Computed values

[PBEsol] boron subphosphide (B6P) (R-3m, No. 166), +1.2% biaxial strain in the (0001) plane: ε⊥ (normal to the (0001) plane) = -0.450 %
[PBEsol] intermetallic ZnCu (Pmma, No. 51): average volume per atom = 12 Å^3/atom; vs observed: ZnCu (Pm-3m): volume = 12.77 Å³/atom (diffraction)
[PET-OMAD-S (machine-learned potential)] NbFeSb (F-43m), at 6 GPa: incompressibility = 202 GPa
[PBEsol] CaCu5-type YCu5: average DOS within approximately ±0.2 eV of the Fermi level = 0.555 states/eV per atom, intraband plasma frequency ωp (isotropic average) = 5.787 eV, ωp (basal plane) = 4.680 eV, Drude plasma frequency for light polarized along c = 7.527 eV, directionally averaged resistivity–mean free path product = 9.740 10⁻¹⁶ Ω m², ρλ perpendicular to the c-axis = 13.49 10⁻¹⁶ Ω m²
[PBE0] cubic gallium antimonide, -1% uniaxial strain along [001]: computed electronic band gap = 1.6 eV; vs observed: unstrained GaSb (sphalerite, F-43m): band gap = 0.72 eV
[PBEsol] wurtzite ZnTe (P63mc), at 6 GPa: average volume per atom = 25 Å^3/atom; vs observed: ZnTe (P63mc) at ambient pressure: volume = 27.59 Å³/atom (diffraction)
[PBE] L12 ScGa3, -2.25% biaxial strain in the (111) plane, other dimensions held (remark: doubtful): average Fermi velocity = 6.119 10⁵ m/s
[PBEsol] germanium carbide (GeC) (R-3m, No. 166): average volume per atom = 12 Å^3/atom
[LDA] cubic aluminum arsenide, -3.6% uniaxial strain along [110]: effective mass of electrons = 0.32 m0; vs observed: unstrained AlAs (F-43m): electron mass = 0.35 m_e (density-of-states, approximate)
[PBEsol] rock-salt tantalum carbide: intraband plasma frequency ωp (isotropic average) = 8.299 eV, directionally averaged resistivity–mean free path product = 6.933 10⁻¹⁶ Ω m²; vs observed: plasma energy = 7.9 eV (fit to optical phase data)
[PBEsol] gold(I) sulfide (Au2S) (Pn-3m, No. 224) (remark: without LO-TO splitting): highest phonon wavenumber at q = 0 (without LO–TO splitting) = 410 cm⁻¹
[PBEsol] yttrium scandium aluminum nitride (YScAl2N4) (P4mm, No. 99): average volume per atom = 11 Å^3/atom
[mBJ] silicon carbide (SiC) (P3m1, No. 156): harmonic mean of the directional hole effective masses = 0.572 m0; vs observed: SiC (6H, P63mc): hole mass = 1 m_e (single overall value)
[LDA] magnesium germanium nitride (MgGeN2) (P3m1, No. 156), -0.8% biaxial strain in the (0001) plane: average volume per atom = 12 Å^3/atom
[PET-OMAD-S (machine-learned potential)] osmium diselenide (OsSe2) (Pa-3, No. 205) (remark: without LO-TO splitting): highest phonon wavenumber at q = 0 (without LO–TO splitting) = 266 cm⁻¹
[PBEsol] potassium lithium sulfide (KLiS) (F-43m, No. 216): average volume per atom = 26 Å^3/atom